DFT results

| formula | symmetry | case | measured | theory | remark | result |
|---|---|---|---|---|---|---|
| BiFeAl2O6 | R3 | - | - | PBE | not the ground state | maximum atom-resolved spin moment 3.776 μ_B; hole effective mass (harmonic mean over directions) 1.636 m_0 |
| Sn2Si3Ge5 | R3m | +1.5% [0001] uniaxial strain, lateral dimensions fixed | - | HSE06 | doubtful: the step to a band edge, which was taken from another method's bands, may not hold here | calculated band-gap energy 0.00 eV |
| Cs2CuBiI6 | P4/mmm | - | - | LDA | doubtful: it includes the strain energy of another functional's geometry | enthalpy of formation -1.07 eV atom⁻¹ |
| HfTi3Si2Ge2 | Pm | biaxially strained by -0.75% in the (001) plane | - | r2SCAN | - | lattice parameter a 5.068 Å; cell parameter along the b axis 3.687 Å; cell length c 6.761 Å; mass density 6.880 g/cm3; mean nearest-neighbour distance 2.534 Å; shortest bond length from Ge to its first coordination sphere 2.559 Å |
| K6Si2O7 | P2_1/c | - | volume 17.05 Å³/atom (diffraction) | PBEsol | - | average volume per atom 16.9 Å^3/atom |
| LiNiO2 | Fd-3m | - | LiNiO2 (R-3m): band gap 0.4 eV (powder) | PBE | - | calculated band-gap energy 0.00 eV |
| Sc2BN3 | Immm | - | - | PBE | - | average volume per atom 9.9 Å^3/atom |
| VCo2Ge | Fm-3m | at 8 GPa | - | LDA | - | net magnetization 0.50 μ_B/atom |
| SrTiNi2Sb2 | R3m | - | - | MS2 | - | mean density of states in a window of roughly ±0.2 eV centred on EF 0.301 states/eV per atom |
| Li7NbAs4 | C2/c | - | - | rSCAN | - | me* 0.92 m_0 |
| Zr2Ni | I4/mcm | P = 3 GPa | Zr2Ni (I4/mcm) at ambient pressure: volume 18.47 Å³/atom (diffraction) | EAM (force field) | - | average volume per atom 17.4 Å^3/atom |
| SnGeBi2Te5 | R3m | - | - | rSCAN | - | calculated band-gap energy 0.34 eV |
| Fe6PtNi | P4/mmm | - | - | rSCAN | - | mean density of states in a window of roughly ±0.2 eV centred on EF 0.598 states/eV per atom; spin polarisation of the electronic states near the Fermi level -60.82 %; maximum atom-resolved spin moment 3.131 μ_B |
| ZrSSe | - | sheet, +1.6% biaxial strain in its plane | - | PET-MAD-S 1.6+D3(BJ) (machine-learned potential) | - | strain energy per atom 5.634 meV/atom; mean normal membrane stress (tension positive) 1.360 N/m |
| Mg3Zn2S5 | Immm | -3% uniaxial strain along [010] | - | PBEsol | - | average volume per atom 16.5 Å^3/atom |
| ilmenite NaSbO3 | R-3 | -1% biaxial strain in the (0001) plane | - | PBEsol | - | me* 0.39 m_0 |
| C1b NiMnSb | - | uniaxially strained by -1.2% along [001] | unstrained NiMnSb (C1b, F-43m): saturation moment per atom 1.3 μB | TPSS | - | net magnetization 1.33 μ_B/atom |
| Ba2RuNbO6 | P4/mmm | biaxially strained by +1.6% in the (110) plane | - | PBE | - | net magnetization 0.13 μ_B/atom |
| cubic CsPbBr3 | Pm-3m | - | volume 40.45 Å³/atom (diffraction) | PBE | - | average volume per atom 43.3 Å^3/atom |
| Nb5C2N3 | R-3m | biaxially strained by +1% in the (10-10) plane | - | PBE | - | cell length c 39.19 Å; mass density 7.897 g/cm3; mean nearest-neighbour distance 2.205 Å; shortest bond length from C to its first coordination sphere 2.181 Å; longest C bond length in the first coordination shell 2.197 Å; out-of-plane strain normal to (10-10) -0.743 % |
| TlGaTe2 | R-3m | - | - | revPBE+D3 | doubtful: it includes the strain energy of another functional's geometry | enthalpy of formation -0.26 eV atom⁻¹ |
| Th3Al2 | P4/mbm | -1.5% biaxial strain in the (001) plane | - | r2SCAN | - | average volume per atom 27.3 Å^3/atom |
| HfNb2Mo3N6 | P3m1 | -3% uniaxial strain along [1-100] | - | PBEsol | - | average volume per atom 10.2 Å^3/atom |
| Ba3SnTi2O9 | Amm2 | - | - | rigid-ion Morse (force field) | doubtful | VRH shear modulus G 90.63 GPa; VRH-averaged elastic modulus E 228.5 GPa; Poisson's ratio νH in the Hill approximation 0.261; longitudinal wave velocity of the polycrystalline aggregate 6.593 km/s; shear sound speed (polycrystalline) 3.751 km/s; elastic-constant Debye temperature TD 524.7 K |